First-principles data

When thortveitite-type indium disilicate (at 3 gigapascals) is calculated with GGA-PBEsol, the lattice parameter a is 6.602 angstrom, the length of lattice vector b is 8.587 angstrom, the cell length c is 4.703 angstrom, the mass per unit volume is 5.073 g/cm³, the average nearest-neighbor distance is 1.717 angstrom and the min. Si–1NN distance is 1.616 angstrom. Experiment gives In2Si2O7 (C2/m) a = 6.626, b = 8.604, c = 4.707 Å (single crystal, 300 K, single-crystal X-ray diffraction, on the paper's own axes). Experiment gives In2Si2O7 (C2/m) at ambient pressure a density of 5112 kg/m³.
When trigonal HfSi₃C₂Ge₂ in #156 is calculated with PET-MAD-S 1.6 (machine-learned potential), the G_H is 51.94 GPa, the Hill Young's modulus E_H is 137.3 GPa, the elastic stiffness constant C11 is 185.7 GPa, the elastic stiffness constant C12 is 71.99 GPa, the elastic stiffness constant C13 is 112.6 GPa and the elastic stiffness constant C33 is 210.2 GPa.